Simulation summary

wurtzite indium phosphide (P6_3mc) by GW (G0W0@r2SCAN) → computed minimum vertical gap between the valence and conduction bands 1.53 eV, quasiparticle residue at the top of the valence band 0.76, quasi-particle pole strength at the conduction band bottom 0.79, computed band-gap energy (incl. SOC) 1.50 eV, computed direct band gap with SOC 1.50 eV; vs expt.: InP (P63mc): band gap = 1.42 eV (nanostructure, 300 K, photoluminescence)
BaZnF4 (I4/mcm) by r2SCAN → computed minimum vertical gap between the valence and conduction bands 5.10 eV